First-principles data

compound  symmetry  system  functional  remark  result  experimental value
TaRh2  Cmcm  -1.2% equibiaxial strain in (010)  SevenNet-l3i5 (machine-learned potential)  -  lowest ω_opt(Γ) (< 0 if imaginary) 44.46 cm⁻¹  -
CdHgO2  P63/mmc  -  SCAN+rVV10  -  atomic volume 16 Å^3/atom  CdHgO2 (C2/m): volume 15.04 Å³/atom (diffraction)
Mg2CdZn2Se5  Imm2  -  PBEsol  -  direction-averaged hole mass mh (harmonic mean) 0.352 mₑ; polycrystalline shear modulus in the Voigt-Reuss-Hill approximation 18.87 GPa; Young's modulus (Voigt–Reuss–Hill average) 50.76 GPa; ν_VRH 0.345; longitudinal acoustic velocity (polycrystalline average) 4.177 km/s  -
MgCdZn2O4  R3m  -  optB88-vdW  doubtful: it includes the strain energy of another functional's geometry  E_form -1.8 eV atom⁻¹  -
SnSi6C  Pm  -  r2SCAN  doubtful  lowest ω_opt(Γ) (< 0 if imaginary) 35.26 cm⁻¹  -
SnFe3Ge2  P6/mmm  -  r2SCAN+SOC  -  theoretical electronic band gap 0.0 eV  -
V3Ta5  P4/mmm  -  PET-OMat-S (machine-learned potential)  -  E_form 0.0 eV atom⁻¹  -
LuCo2Ge2  I4/mmm  -1.5% uniaxial strain along [001]  MS-B86bl  -  average DOS within approximately ±0.2 eV of the Fermi level 0.473 states/eV per atom  -
Na4Ta3NbO12  Im-3m  -  r2SCAN  -  lowest ω_opt(Γ) (< 0 if imaginary) -130.7 cm⁻¹; mean electronic dielectric constant ε∞ 4.837; directionally averaged long-wavelength refractive index 2.199; birefringence Δn (ne − no) 0.000  -
SrHg2O3  Immm  -  MACE-MPA-0 (machine-learned potential)  -  atomic volume 16 Å^3/atom  -
CsMg4P3  P4/mmm  -  PBEsol  doubtful  electron effective mass 0.35 mₑ  -
Na2PbOTe  P4/mmm  -  vdW-DF2  -  direction-averaged hole mass mh (harmonic mean) 0.140 mₑ; polycrystalline shear modulus in the Voigt-Reuss-Hill approximation 22.57 GPa; Young's modulus (Voigt–Reuss–Hill average) 56.80 GPa; stiffness matrix element C11 63.18 GPa; stiffness matrix element C12 29.63 GPa  -
Ti2NbAl9  Fmmm  -  PBEsol  -  average DOS within approximately ±0.4 eV of the Fermi level 0.360 states/eV per atom; polycrystalline shear modulus in the Voigt-Reuss-Hill approximation 99.70 GPa; Young's modulus (Voigt–Reuss–Hill average) 233.8 GPa; ν_VRH 0.172; longitudinal acoustic velocity (polycrystalline average) 8.114 km/s; aggregate shear-wave velocity VS 5.104 km/s  -
RhAsSe  P213  P = 20 GPa  r2SCAN+D3(BJ)  -  lowest ω_opt(Γ) (< 0 if imaginary) 138.8 cm⁻¹; mean electronic dielectric constant ε∞ 16.75; directionally averaged long-wavelength refractive index 4.093; birefringence Δn (ne − no) 0.000  -
In2CN2O2  P63/mmc  -  PBEsol  -  εs 20  -
GeSi5C6  P31m  -  PET-MAD-S 1.6 (machine-learned potential)  -  mean κ_lat (T = 300 K) 205.6 W m-1 K-1; in-plane (⊥ c) lattice thermal conductivity at room temperature 202.4 W m-1 K-1; κph ∥ c at room temperature 212.1 W m-1 K-1; mean phonon thermal conductivity κph at room temperature, excluding phonon-isotope scattering 242.5 W m-1 K-1  -
ScPdCu  I4mm  -  PBEsol  -  stiffness matrix element C13 100.5 GPa; stiffness matrix element C33 213.2 GPa; stiffness matrix element C44 53.28 GPa; unscreened plasma energy averaged over polarisation directions 4.586 eV; intraband plasma frequency ωp (E ∥ ab) 4.658 eV; c-axis unscreened plasma energy 4.439 eV  -
MgZn3Se3Te  Pmm2  -  AM05+U  doubtful  direction-averaged hole mass mh (harmonic mean) 0.328 mₑ  -
chalcopyrite AgGaSe2  -  P = 6 GPa  TASK  -  theoretical electronic band gap 1.8 eV  AgGaSe2 (chalcopyrite, I-42d) at ambient pressure: band gap 1.74 eV (direct)
YGaH6  R-3m  -  HSE06  -  lowest ω_opt(Γ) (< 0 if imaginary) -512.9 cm⁻¹  -
SnPt2Se6  P-3m1  -  r2SCAN+D3(BJ)  without LO-TO splitting  highest phonon wavenumber at q = 0 (without LO–TO splitting) 262 cm⁻¹  -
CdHg2Be2O5  R3m  -  LDA  doubtful: it includes the strain energy of another functional's geometry  E_form -1.3 eV atom⁻¹  -
KTlAgTaSe4  I222  -  r2SCAN  -  electron effective mass 0.83 mₑ  -
TaNbW2C2  P3m1  -  r2SCAN  -  resistivity ρ at 300 K 12 μΩ cm  -
Y3Ir2Cu  P4/mmm  -  PBEsol  -  bulk modulus B0 112 GPa  -
SnIn  C2/m  constrained to the AgIn lattice  r2SCAN-L  -  average DOS within approximately ±0.2 eV of the Fermi level 0.475 states/eV per atom; average electron speed at the Fermi level 14.06 10⁵ m/s  -
HfTi2Al4  I4/mmm  -  TM  -  theoretical electronic band gap 0.0 eV  -
SrMg2In  F-43m  -  HSE06  -  theoretical electronic band gap 0.0 eV  -
Sr6SnGeNF  F-43m  constrained to the Sr6SnPbNF lattice  MS2  -  theoretical smallest direct gap 0.195 eV  -
NbCu  P4/mmm  -  LDA  -  stiffness matrix element C13 155.3 GPa; stiffness matrix element C33 266.5 GPa; stiffness matrix element C44 115.0 GPa; ν_VRH 0.359; longitudinal acoustic velocity (polycrystalline average) 5.503 km/s; aggregate shear-wave velocity VS 2.582 km/s  -
VZrSnSe6  R3  -  r2SCAN+rVV10  -  lowest ω_opt(Γ) (< 0 if imaginary) 52.85 cm⁻¹  -
Ti2Nb2Ru  R-3m  -  WC  doubtful: it includes the strain energy of another functional's geometry  Ti4Ru–Nb4Ru mixing energy (R-3m endmembers as reference) 46.71 meV per atom  -